DFT results

trigonal ordered Sc0.25In0.5Ga0.25N (space group P3m1, trigonal), under biaxial strain of -1.2% in the (0001) plane by HSE06 → calculated band-gap energy 1.83 eV
trigonal Zn6SeTe5 (space group P3m1, trigonal), uniaxially strained by +1% along [1-100] by vdW-DF-cx → orientationally averaged effective hole mass (harmonic average) 0.249 m_e, strain energy 0.556 meV atom⁻¹, longitudinal stress in uniaxial tension (+) or compression (−) 0.629 GPa
monoclinic Ti2NbHfO8 (space group Pm, monoclinic), +2.4% [100]/[010] shear strain by MACE-MPA-0 (machine-learned potential) → strain energy 0.785 meV atom⁻¹, τ 1.690 GPa
h-boron nitride (space group P6_3/mmc, hexagonal) by PBE+D2 → heat of formation -1.27 eV atom⁻¹ [measured: formation enthalpy -251 kJ/mol (hexagonal (h-BN), 298 K)]
FeNi4W3O16 (space group C2) by PBE+U → max. atomic spin moment m_s 3.350 μ_B
lead(II) selenide, sheet by r²SCAN → orientationally averaged effective hole mass (harmonic average) 0.145 m_e
A15 trivanadium silicide (space group Pm-3n, cubic), under biaxial strain of +1% in the (111) plane by PET-MAD-S 1.6 (machine-learned potential) (remark: without LO-TO splitting) → highest phonon wavenumber at q = 0 (without LO–TO splitting) 358 cm^-1
akimotoite (magnesium metasilicate) by r²SCAN → polycrystalline shear modulus in the Voigt-Reuss-Hill approximation 134.4 GPa, Hill-averaged Young's modulus 332.9 GPa, second-order elastic constant C11 465.1 GPa, second-order elastic constant C12 152.4 GPa, second-order elastic constant C13 80.69 GPa [measured: shear modulus 132 GPa (akimotoite), C11 457 GPa (single crystal, Brillouin spectroscopy at room conditions), C12 168 GPa (ilmenite structure, 298 K), C13 70 GPa (ilmenite, single crystal); MgSiO3 (phase not stated): Young's modulus 90 GPa (ceramic)]
spinel zinc indate, uniaxially strained by +2% along [110], zero transverse strain by PET-OMAD-S (machine-learned potential) → strain energy 3.435 meV atom⁻¹, longitudinal stress in uniaxial tension (+) or compression (−) 4.268 GPa
Ba2TiSnO6 (space group Fm-3m), -1.2% biaxial strain in the (001) plane by PBEsol → V/N 13.0 Å³/atom
1T-hafnium diselenide by optB88-vdW → calculated band-gap energy 0.47 eV [measured: band gap 1.13 eV]
NaTiNBr (space group R3m), +3% biaxial strain in the (0001) plane, other dimensions held by PBEsol → total magnetic moment per atom 0.25 μB/atom